## Si₂CN₄ in Aea2
GFN1-xTB (tight binding) results
theoretical band gap: 3.83 eV

## CrCu₂ScN (chromium copper scandium nitride) in P4/mmm
GAM results
near-Fermi-level density of states (DOS, window half-width ≈ 0.4 eV): 0.747 states/eV per atom
spin polarization near E_F: 3.71 %

## YAuGe (yttrium gold germanide) in P6₃mc
DFT-LDA results
near-Fermi-level density of states (DOS, window half-width ≈ 0.2 eV): 0.243 states/eV per atom

## intermetallic VRh₂Pt in P4/mmm
LAK results
remark: doubtful: the average over energy may be far from the value at the Fermi level itself, and can even change the other way
near-Fermi-level density of states (DOS, window half-width ≈ 0.2 eV): 0.894 states/eV per atom

## InCa₂SbO₆ in C2/m, +1.6% biaxial (100) strain at constant perpendicular cell length
DFT (r2SCAN) results
theoretical E_g (direct): 2.842 eV
measured: unstrained InCa2SbO6 (P21/c): band gap 4.5 eV (powder, diffuse reflectance)

## MnAgF₆ (manganese silver fluoride) in R3̄
DFT-LDA results
remark: doubtful: it includes the strain energy of another functional's geometry
formation enthalpy: -2.01 eV atom⁻¹

## zinc-blende GaN in F4̄3m, uniaxial ε_[111] = +3%, ε_⊥ = 0
WC results
theoretical band gap: 1.27 eV
measured: unstrained GaN (zincblende, F-43m): band gap 3.23 eV (direct, modulated photoreflectance)

## NbGaF₆ (niobium gallium fluoride) in P312
DFT (r2SCAN) results
remark: doubtful: it relaxed to a cell whose proportions differ from the given one's by over 8%
Debye temperature Θ_D from the average sound velocity: 130.0 K

## CaRuNiGa2 in I-4m2
PBEsol+DMFT results
maximum PM-phase persistent d-shell moment: 0.073 Bohr magnetons
max. d-shell μ_inst: 1.440 Bohr magnetons
quasiparticle mass enhancement: 1.126

## GaNaSe₂O₈ in C2/m
HLE16 results
electron effective mass: 0.78 m_0

## Cs₂InBr₅ (cesium indium bromide) in P4/mmm
hybrid DFT (HSE06) results
atomic volume: 42.8 Å³/atom

## ordered In₀.₂₅Al₀.₇₅P in I4/mmm, keeping the InAl₃As₄ lattice
MS1 results
theoretical band gap: 0.00 eV

## MgSn₅Te₆ (magnesium tin telluride) in C2/m
DFT (r2SCAN) results
remark: without LO-TO splitting
maximum zone-center phonon frequency (no LO-TO splitting): 162 cm-1

## PtCs₂SSe in Imm2
hybrid DFT (HSE06) results
cell length a: 3.762 Å
lattice parameter b: 10.63 Å
c: 7.741 Å
crystallographic density D_x: 6.136 g/cm3
nearest-neighbor distance averaged over all atoms: 2.876 Å
average distance from Se to its 2 nearest neighbors: 2.483 Å

## WMoSn in I4/mmm, +1% biaxial strain in the (001) plane, other dimensions held
DFT (r2SCAN) results
nearest-neighbor distance averaged over all atoms: 2.756 Å
shortest center-to-vertex distance in the W coordination polyhedron: 2.693 Å
maximum first-shell bond length around tungsten: 3.228 Å

## Mg2Sn2P3Sb in C2
SG4 results
atomic volume: 26.6 Å³/atom

## Cd₂YAsO₆ in R3
SevenNet-l3i5+D3(BJ) (machine-learned potential) results
frequency of the lowest Γ-point optical mode (negative values denote imaginary frequencies): 83.62 cm-1

## InGa3As2P2 in Amm2
DFT (r2SCAN) results
atomic volume: 22.8 Å³/atom

## intermetallic Sr₂IrNi in R3m
r2SCAN+D3(BJ) results
remark: without LO-TO splitting
maximum zone-center phonon frequency (no LO-TO splitting): 182 cm-1

## BaSiF₆ in Fm3̄m
DFT-LDA results
remark: without LO-TO splitting
maximum zone-center phonon frequency (no LO-TO splitting): 715 cm-1

## Li₄AgI₅ (lithium silver iodide) in R3m
r2SCAN+D3(BJ) results
mean electronic dielectric constant ε_∞: 3.305
direction-averaged n(0): 1.818
n_e − n_o: -0.016

## CaZn₂WO₆ (calcium zinc tungsten oxide) in R3
DD-r2SCANH results
theoretical band gap: 5.19 eV

## CsF₂ (cesium fluoride) in I4/mmm, applied [110]–[001] shear of +3.6%
hybrid DFT (HSE06) results
near-Fermi-level density of states (DOS, window half-width ≈ 0.2 eV): 0.401 states/eV per atom
average band velocity magnitude at E_F: 5.765 10⁵ m/s
strain energy: 0.714 meV per atom
σ_shear: 0.291 GPa

## Ca2Ni3 in P-3m1
RPA@r2SCAN results
formation enthalpy: -0.03 eV atom⁻¹

## ZnSnP₂ (zinc tin phosphide) in P4̄m2
PET-OMat-S (machine-learned potential) results
remark: doubtful
average lattice thermal conductivity at 300 K: 42.96 W m⁻¹ K⁻¹
lattice thermal conductivity κ_⊥ (normal to c) at 300 K: 45.25 W m⁻¹ K⁻¹
c-axis κ_lat at 300 K: 38.37 W m⁻¹ K⁻¹
orientation-averaged phonon thermal conductivity at 300 K for isotopically pure material: 50.48 W m⁻¹ K⁻¹
measured: ZnSnP2 (I-42d): thermal conductivity 4.2 W/(m K) (polycrystal, 300 K, flash thermal diffusivity)

## NiTeSe in Pmn2₁
DFT-LDA results
near-Fermi-level density of states (DOS, window half-width ≈ 0.2 eV): 0.533 states/eV per atom

## CsPdBr₃ (cesium palladium bromide) in C2/m
DFT (r2SCAN) results
frequency of the lowest Γ-point optical mode (negative values denote imaginary frequencies): 23.75 cm-1

## Al6SbAs5 in Cm
MACE-MPA-0 (machine-learned potential) results
atomic volume: 24.8 Å³/atom

## Au7Sn in Fm-3m
HSE12 results
theoretical band gap: 0.00 eV

## La₄Se₃SCl₄ in Pm, -1.2% equibiaxial strain in (001)
M08-HX results
theoretical E_g (direct): 4.403 eV

## NbOClBr₂ in C2, uniaxially strained by -2.4% along [100]
r2SCAN+D3(BJ) results
strain energy: 1.118 meV per atom
uniaxial tensile stress (negative in compression): -0.617 GPa

## Ag₈SF₆ in R3̄
PET-MAD-S 1.6 (machine-learned potential) results
formation enthalpy: -0.98 eV atom⁻¹